| compound | symmetry | measured | functional | result |
|---|---|---|---|---|
| Ni3Sn-type LaAl₃ | - | - | PET-OMat (a learned potential that was trained on PBE), at its own relaxed structure and not DFT's | volume 22.3 Å^3/atom |
| Tl4Ta2S11 | P-1 | volume = 25.74 Å³/atom (diffraction) | AM05 | volume 27.0 Å^3/atom |
| alpha-Na₂IrO₃ | - | ordered moment = 0.22 μB (single crystal, for Ir, single-crystal neutron diffraction) | r²SCANh | spin contribution to the Ir magnetic moment 0.47 μ_B |
| intermetallic Sc₅Ga₃ | No. 193 | a = 8.067, c = 6.036 Å (Si3Mn5 type) | r²SCAN+rVV10 | length of lattice vector a 8.058 Å; lattice parameter c 5.916 Å |